## SiGe (P6₃/mmc)
PBE results
V/N: 18.4 A^3/atom

## rutile niobium(IV) oxide, under 4 GPa pressure
PBEsol results
V/N: 11.5 A^3/atom
measured: NbO2 (I41/a) at ambient pressure: volume = 11.72 Å³/atom (diffraction)

## Sn₂RbCsBr₆ (P4/mmm)
LDA results
V/N: 37.2 A^3/atom

## C₃Si₅ (P3m1)
PET-OMAD-S (machine-learned potential) results
V/N: 12.1 A^3/atom

## rock-salt sodium fluoride (Fm3̄m)
r2SCAN+D4 results
V/N: 11.9 A^3/atom
measured: volume = 12.49 Å³/atom (341 K, diffraction)

## GaInCu₂O₄ (P3̄m1), +2% (101̄0) biaxial strain
PET-MAD-S 1.6 (machine-learned potential) results
V/N: 12.5 A^3/atom

## AuLiTe (Fddd)
r²SCAN results
V/N: 26.5 A^3/atom

## IrGe (Pnma), +0.5% biaxial strain in the (001) plane
PBEsol results
V/N: 15.5 A^3/atom
measured: unstrained IrGe (Pnma): volume = 15.37 Å³/atom (diffraction)

## SnMn₃ (P6₃/mmc), alternating spin-up and spin-down (0001) planes
PBE results
V/N: 13.9 A^3/atom

## AlTa (P4/mmm)
PBEsol results
V/N: 16.4 A^3/atom

## Al₁₀WTa (P312)
MACE-MPA-0 (machine-learned potential) results
V/N: 15.4 A^3/atom

## RbInTi2O6 (I-42m), at 4 GPa
PBE results
V/N: 11.7 A^3/atom